Calculated properties

BLYP gives CaCu5-type LaNi$_{5}$ a spin magnetic moment of Ni of 0.36 μ_B.
r2SCANh predicts that Ni2MnIn in Fm-3m has a spin magnetic moment of Ni of 0.95 μ_B and a spin magnetic moment of Mn of 4.12 μ_B. When it is measured, the ordered moment is 0.2 μB (for Ni, 50 K, neutron powder diffraction) and the ordered moment is 3.7 μB (for Mn, 15 K, XMCD).
HSE06+D3 gives Ni$_{3}$S$_{2}$ in R32 (remark: D3 may have made this false) a spin magnetic moment of Ni of 0.00 μ_B.
r2SCANh gives BaNiF$_{4}$ in Cmc2$_{1}$ a spin magnetic moment of Ni of 1.72 μ_B. As measured, BaNiF4 (Cmc21) has an ordered moment of 1.96 μB (orthorhombic, for Ni, 4.2 K).